First-principles data

When trigonal K$_2$PtC$_2$ (space group P$\bar{3}$m1, no. 164) is calculated with HSE06@PBE, the calculated band gap is 1.70 eV. When rhombohedral In$_5$P$_4$Sb (space group R3m, no. 160) (-2% equibiaxial strain in (11$\bar{2}$0)) is calculated with vdW-DF-cx, the calculated band gap is 0.00 eV. We ran SevenNet-0 (machine-learned potential) on trigonal Sr$_2$ZrVS$_6$ (space group P$\bar{3}$m1, no. 164) and found that its energy of formation is -1.46 eV per atom. We ran RPBE on rhombohedral InAlZnO$_4$ (space group R3m, no. 160) and found that its mean electron mass is 0.28 electron masses. When Pb2SbNbO6 (space group Amm2) (+2.4% biaxial strain in the (001) plane, other dimensions held) is calculated with DFT-PBE (remark: doubtful), the hole mass (harmonic mean over directions) is 1.029 m_e. When C (space group Fd-3m) is calculated with GW (G₀W₀@PBE), the calculated smallest direct gap is 7.336 eV. Experimentally, C (Fd-3m) has a smallest direct gap of 7.3 eV (diamond, 298 K). When tetragonal Nd$_2$Ti$_2$O$_5$Se (space group P4/mmm, no. 123) is calculated with DFT-PBEsol, the energy of formation is -2.81 eV per atom. We ran RPBE on orthorhombic SrAl$_2$ZrO$_6$ (space group Imm2, no. 44) (+0.8% equibiaxial strain in (001)) (remark: doubtful) and found that its hole mass (harmonic mean over directions) is 1.311 m_e. When wurtzite indium nitride (space group P6$_3$mc, no. 186) is calculated with DFT (LDA) (remark: without LO-TO splitting), the top optical phonon is 578 cm⁻¹. In the lab, InN (F-43m) shows a highest zone-centre phonon of 457 cm⁻¹ (film, Raman scattering). We ran EAM (force field) on tetragonal palladium (Pd) (space group I4/mmm, no. 139) (remark: doubtful: the cell is unstable against strain in DFT) and found that its elastic constant C11 is 179.6 GPa, its elastic constant C12 is 202.9 GPa, its elastic constant C13 is 164.8 GPa, its elastic constant C33 is 201.2 GPa and its elastic constant C44 is 64.52 GPa. We ran DFT-PBE on hexagonal VNbC$_2$ (space group P$\bar{6}$m2, no. 187) and found that its density of states within about 0.2 eV of the Fermi level is 0.598 states/eV per atom, its mean Fermi velocity is 4.312 10⁵ m/s, its Drude plasma energy (mean over directions) is 5.253 eV, its Drude plasma energy (in the basal plane) is 4.542 eV, its Drude plasma energy (along c) is 6.443 eV and its resistivity times mean free path, ρλ (mean over directions) is 8.412 10⁻¹⁶ Ω m². We ran PBEsol+U on rhombohedral ScBi$_2$FeO$_6$ (space group R3, no. 146) (+2% equibiaxial strain in (0001)) (remark: doubtful) and found that its mean electron mass is 3.18 electron masses. When hexagonal InBP$_2$ (space group P$\bar{6}$m2, no. 187) is calculated with rev-vdW-DF2, the energy of formation is 0.97 eV per atom. When monoclinic Zr$_2$As$_3$PS$_{12}$ (space group Pm, no. 6) (+0.75% shear deformation between [001] and [010]) is calculated with DFT (LDA), the mean electron mass is 0.75 electron masses. We ran DFT (LDA) on tetragonal NaMnBi (space group P4/nmm, no. 129) (-1.5% equibiaxial strain in (110)) and found that its largest spin moment on one atom is 3.689 μB. Measurements on unstrained NaMnBi (P4/nmm) find an ordered moment of 4.5 μB (for Mn, give or take 0.1, at 16 K, by neutron diffraction). We ran PET-MAD-S 1.6 (machine-learned potential) on a sheet of Bi3SbS6 and found that its energy of formation is -0.38 eV per atom. When Ta2O5 (space group Pmm2) (+1% uniaxial strain along [001]) is calculated with HSE06@PBE, the calculated smallest direct gap is 4.495 eV. When unstrained Ta2O5 (Amm2) is measured, the band gap is 4.0 eV (powder, diffuse reflectance). When hexagonal HfMoN$_2$ (space group P$\bar{6}$m2, no. 187) (+2% equibiaxial strain in (0001)) is calculated with PET-MAD-S 1.6 (machine-learned potential), the lowest optical phonon at the zone centre (negative if imaginary) is 110.8 cm⁻¹. When monoclinic Ge$_6$SSe$_2$Te$_3$ (space group C2/m, no. 12) is calculated with PET-OMat-S (machine-learned potential), the lowest optical phonon at the zone centre (negative if imaginary) is -110.3 cm⁻¹. When willemite-II silicon nitride (space group I$\bar{4}$3d, no. 220) (under uniaxial strain of -1% in the [001] direction) is calculated with GFN1-xTB (tight binding), the energy relative to the unstrained cell is 0.633 meV/atom and the uniaxial stress, positive in tension is -1.924 GPa. When orthorhombic VNbTa$_2$Si$_2$ (space group Amm2, no. 38) (pressurized to 6 GPa) is calculated with optB88-vdW, the density of states within about 0.2 eV of the Fermi level is 0.509 states/eV per atom. We ran PBE+D3(BJ) on Mg3ZnO4 (space group P-43m) (-1.5% biaxial strain in the (001) plane, other dimensions held) and found that its calculated smallest direct gap is 2.689 eV. When rhombohedral TaMoC$_2$ (space group R$\bar{3}$m, no. 166) is calculated with DFT-PBE, the volume is 10.8 Å³ per atom. We ran revPBE on tetragonal NaCa$_2$LaTi$_4$O$_{12}$ (space group P$\bar{4}$2m, no. 111) (remark: doubtful: it includes the strain energy of another functional's geometry) and found that its energy of formation is -2.91 eV per atom. When NbWHf2O8 (space group Pm) is calculated with DFT-PBEsol, the density is 8.809 g/cm³, the mean distance to the nearest neighbour is 2.019 Å, the lattice constant a is 4.859 Å, the lattice constant b is 3.048 Å, the lattice constant c is 9.696 Å and the β of the conventional cell is 90.14 °. When tetragonal MgZnO$_2$ (space group P$\bar{4}$m2, no. 115) (+1.2% equibiaxial strain in (100)) is calculated with DFT-PBE, the volume is 12.4 Å³ per atom. We ran PBE+D3(BJ) on alpha-cadmium indium selenide (under uniaxial strain of -2.4% in the [100] direction) and found that its calculated smallest direct gap is 0.918 eV. Experimentally, unstrained CdIn2Se4 (α, P-42m) has a smallest direct gap of 1.64 eV (optical absorption). When cubic LaCoO3 (space group Pm-3m) is calculated with DFT-r2SCAN, the calculated band gap is 0.00 eV. As measured, LaCoO3 (rhombohedral distorted perovskite, R-3c) has a band gap of 0.6 eV. When IrPb (space group R-3m) is calculated with DFT-r2SCAN, the volume is 19.8 Å³ per atom. Experimentally, IrPb (P63/mmc) has a volume of 19.21 Å³/atom (diffraction). We ran PET-OMAD-S+D3(BJ) (machine-learned potential) on orthorhombic InAlPSb (space group Pmm2, no. 25) (under uniaxial strain of -1% in the [001] direction) and found that its lowest optical phonon at the zone centre (negative if imaginary) is 54.99 cm⁻¹. We ran GW (G₀W₀@PBE) on diamond cubic silicon and found that its calculated band gap is 1.09 eV. As measured, it has a band gap of 1.12 eV (adamantine, 300 K). We ran DFT-PBE on tetragonal Sc$_4$GaN$_5$ (space group I4/mmm, no. 139) (at the lattice parameters of Sc$_4$InN$_5$) and found that its calculated smallest direct gap is 0.275 eV.